Calculated properties

CuAl<sub>2</sub> (P2<sub>1</sub>/m, monoclinic)
functional: r²SCAN
λ<sub>ep</sub>: 0.312
electronic mean free path ℓ at 300 K: 17.29 nm

K2Li2ThS4 (C2/m)
functional: GGA-PBEsol
mean atomic volume: 23.6 Å3/atom

L12 TaRh<sub>3</sub>
functional: GGA-PBEsol
mean atomic volume: 14.2 Å3/atom
lab value: volume 14.38 Å³/atom (diffraction)

BaSrO4 (Cmmm), +1% biaxial strain in the (100) plane
functional: MACE-MPA-0 (machine-learned potential)
elastic strain energy: 1.593 meV/atom
mean in-plane normal stress in the tension-positive convention: 1.528 GPa

SrAg<sub>5</sub> (F-43m, cubic), pressure: 2 GPa
functional: DFT-LDA
mean atomic volume: 18.9 Å3/atom
lab value: SrAg5 (P6/mmm) at ambient pressure: volume 21.47 Å³/atom (diffraction)

TaWMo<sub>2</sub>P<sub>4</sub> (Pmm2, orthorhombic)
functional: GGA-PBEsol
incompressibility: 236 GPa

Sr<sub>2</sub>H<sub>4</sub>SeS<sub>3</sub> (Cm, monoclinic)
functional: HSE06+D3(BJ)
mean atomic volume: 21.4 Å3/atom

HfTiMoAg (P4mm, tetragonal)
functional: PET-OMat-S (machine-learned potential)
incompressibility: 122 GPa